| formula | symmetry | case | theory | remark | result | expt. |
|---|---|---|---|---|---|---|
| MnAu14Ge | Amm2 | neutral Mn self-interstitial, supercell size: 32 atoms, reference: pure elements | r²SCAN+rVV10 | doubtful: it includes the strain energy of another functional's geometry | defect formation enthalpy ΔH_f 0.64 eV | - |
| In2SiS3 | P-1 | 2D sheet, 2-layer slab | MS0 | - | IP 4.96 eV | - |
| Co3Cu3S8 | R-3m | - | PBEsol | - | density of states within about 0.4 eV of the Fermi energy 0.577 states/eV per atom | - |
| Zr6FeAs2 | P-62m | - | r²SCAN | - | a-axis lattice constant 7.514 Å; lattice constant c 3.561 Å; ρ 7.182 g/cm3; average nearest-neighbor distance 2.741 Å; average distance between Zr and its 2 nearest neighbours 2.724 Å | - |
| Cs2CaSe2 | C2/c | As substituting for Se, 1 in 12 | r²SCAN | - | net magnetic moment of the simulation cell (spin only) 1 Bohr magnetons | - |
| Ba2Al | P-62m | - | HSE06 | - | density of states within about 0.4 eV of the Fermi energy 0.963 states/eV per atom; elastic modulus C11 10.90 GPa; elastic modulus C12 28.89 GPa; elastic modulus C13 10.42 GPa; elastic modulus C33 30.39 GPa; elastic modulus C44 12.99 GPa | - |
| Bi2Sb2Se3Te3 | - | neutral Bi antisite on the Te site (3-fold site) in a sheet, 20-atom host supercell | LAK | doubtful | IP 4.94 eV | - |
| In4Al2P3As3 | Pmm2 | neutral As-site vacancy (site 1 of 3), supercell size: 24 atoms, reference: pure elements | PBEsol | - | defect formation enthalpy ΔH_f 2.94 eV | - |
| La2PbCl2 | P-3m1 | neutral Cl self-interstitial, supercell size: 30 atoms, reference: pure elements | LDA | doubtful: it includes the strain energy of another functional's geometry | defect formation enthalpy ΔH_f -2.54 eV | - |
| YNiCuZn | R3m | (11-20) surface, 8.3 Å film | r²SCAN | - | γ_surf 1.48 J m⁻² | - |
| (1 0 0) LaPt2ZnSi surface | P4/nmm | 6.3 Å thick layer | r²SCAN | - | γ_surf 1.17 J m⁻² | - |
| (10-10) PdAuIn2 surface | P-3m1 | 3.6 Å thick layer | PBEsol | doubtful | work function φ 4.14 eV | - |
| TlMnAlF6 | P312 | neutral O in an interstitial position, 27-atom host supercell | DD-r²SCANH | doubtful | calculated largest gap near E_F 5.599 eV; calculated highest occupied to lowest unoccupied eigenvalue gap 5.599 eV; net magnetic moment of the simulation cell (spin only) 13 Bohr magnetons; maximum site-projected spin moment 4.696 Bohr magnetons | - |
| PdSn | P63/mmc | (10-10) surface, 3.5 Å film | r²SCAN | - | work function φ 4.51 eV | - |
| cubic perovskite strontium ferrate(IV) | - | - | WC | - | total magnetic moment per atom 0.69 Bohr magnetons per atom | saturation moment per atom = 0.7 μB (in a saturating field, 4 K, pulsed-field magnetization along [111]) |
| Mg2FeRh4Ge | P4/mmm | neutral Rh antisite on the Mg site (site 2 of 2), supercell size: 32 atoms, reference: pure elements | PET-OMat-S (machine-learned potential) | - | defect formation enthalpy ΔH_f 2.00 eV | - |
| Ga2Al3P5 | C2 | (100) surface, 8.6 Å film | HSE06 | - | calculated E_gap 1.19 eV | - |
| BeCd3SeTe3 | Cm | - | PET-OMAD-S (machine-learned potential) | - | formation enthalpy -0.38 eV/atom | - |
| (1 0 0) Cu3In surface | I4/mmm | 7.6 Å thick layer | LDA | doubtful: it includes the strain energy of another functional's geometry | γ_surf 1.47 J m⁻² | - |
| CdZnSSe | Pmn21 | (110) surface, 14.0 Å film | HSE06 | - | calculated E_g (direct) 2.472 eV | Cd0.5Zn0.5S0.5Se0.5 (wurtzite, P63mc): band gap = 2.43 eV (film, 300 K, optical transmission) |
| Sn2S3 (tin sesquisulfide) | - | 2D sheet | TASK | - | IP 5.94 eV | - |
| Sc5N4 | R-3m | neutral Sc-site vacancy (site 1 of 3), 36-atom host supercell | PBEsol | - | density of states within about 0.4 eV of the Fermi energy 0.205 states/eV per atom | - |
| W2Mo5C7 | P-6m2 | - | SevenNet-l3i5 (machine-learned potential) | - | elastic modulus C44 151.7 GPa; ν_H 0.312 | - |
| Sc6ZnSb2 | P-62m | - | SevenNet-0 (machine-learned potential) | - | polycrystalline shear modulus in the Voigt-Reuss-Hill approximation 13.59 GPa; modulus of elasticity (Hill average) 38.07 GPa; elastic modulus C11 83.47 GPa; elastic modulus C12 55.84 GPa; elastic modulus C13 55.88 GPa; elastic modulus C33 75.19 GPa | - |
| ZrS (zirconium monosulfide) | P4/nmm | Cl-on-S substitution, site fraction 1/16 | LDA | - | density of states within about 0.4 eV of the Fermi energy 0.610 states/eV per atom | - |
| Sn2TeSe6 | C2/m | - | HSE06+D3 | - | cell volume per atom 27.3 A^3/atom | - |
| La6AgIn5 | Cmmm | (010) surface, 8.2 Å film | PBEsol | - | work function φ 3.44 eV | - |
| (10-10) Sc3Ru3BP2 surface | P-62m | 5.6 Å thick layer | r²SCAN | - | calculated E_gap 0.00 eV | - |
| MgHg2S3 | Imm2 | Ga-on-Hg substitution, site fraction 1/10 | PBEsol | - | substitution energy E_sub -0.54 eV | - |
| LaRuNiGa2 | P4/nmm | neutral Ru antisite on the Ga site (5-fold site), 30-atom host supercell | BEEF-vdW | - | density of states within about 0.4 eV of the Fermi energy 0.750 states/eV per atom | - |
| LaAt3 | Cmcm | - | GAM | doubtful: it includes the strain energy of another functional's geometry | formation enthalpy -1.40 eV/atom | - |
| Ca2AgSi3 | Fmmm | Pt substituting for Ag, 1 in 4 | LAK | - | density of states within about 0.4 eV of the Fermi energy 0.206 states/eV per atom | - |